{"formula": "KBa2Br5", "sg": "P21/c", "xc": "an estimate of Eu²⁺'s light (r²SCAN+U ΔSCF and a learned potential's force constants)", "estimated Stokes shift of Eu²⁺ [eV]": 0.15, "estimated width of Eu²⁺'s emission band at 300 K [meV]": 149}
{"formula": "SrCaSiSe2S2", "sg": "Pnma", "xc": "an estimate of Eu²⁺'s light (r²SCAN+U ΔSCF and a learned potential's force constants)", "estimated Stokes shift of Eu²⁺ [eV]": 0.29, "estimated width of Eu²⁺'s emission band at 300 K [meV]": 211}
{"formula": "Sr3P6O6N8", "sg": "P-3", "xc": "an estimate of Eu²⁺'s light (r²SCAN+U ΔSCF and a learned potential's force constants)", "estimated Stokes shift of Eu²⁺ [eV]": 0.38, "estimated width of Eu²⁺'s emission band at 300 K [meV]": 260}
{"formula": "SrAlF5", "sg": "C2/c", "xc": "an estimate of Eu²⁺'s light (r²SCAN+U ΔSCF and a learned potential's force constants)", "estimated Stokes shift of Eu²⁺ [eV]": 0.12, "estimated width of Eu²⁺'s emission band at 300 K [meV]": 139}
{"formula": "RbKSiF6", "sg": "F-43m", "case": "site: Rb", "xc": "an estimate of Eu²⁺'s light (r²SCAN+U ΔSCF and a learned potential's force constants)", "estimated Stokes shift of Eu²⁺ [eV]": 0.19, "estimated width of Eu²⁺'s emission band at 300 K [meV]": 170}
{"formula": "RbKSi2H6", "sg": "R-3m", "xc": "an estimate of the light of Eu²⁺ (r²SCAN+U ΔSCF and a learned potential's force constants for a structure that it relaxed and DFT didn't)", "estimated Stokes shift of Eu²⁺ [eV]": 0.51, "estimated width of Eu²⁺'s emission band at 300 K [meV]": 300}
{"formula": "Sr2MgBr6", "sg": "P21/c", "xc": "an estimate of Eu²⁺'s light (r²SCAN+U ΔSCF and a learned potential's force constants)", "estimated Stokes shift of Eu²⁺ [eV]": 0.16, "estimated width of Eu²⁺'s emission band at 300 K [meV]": 153}
{"formula": "KNaSiF6", "sg": "F-43m", "case": "site: K", "xc": "an estimate of Eu²⁺'s light (r²SCAN+U ΔSCF and a learned potential's force constants)", "estimated Stokes shift of Eu²⁺ [eV]": 0.18, "estimated width of Eu²⁺'s emission band at 300 K [meV]": 162}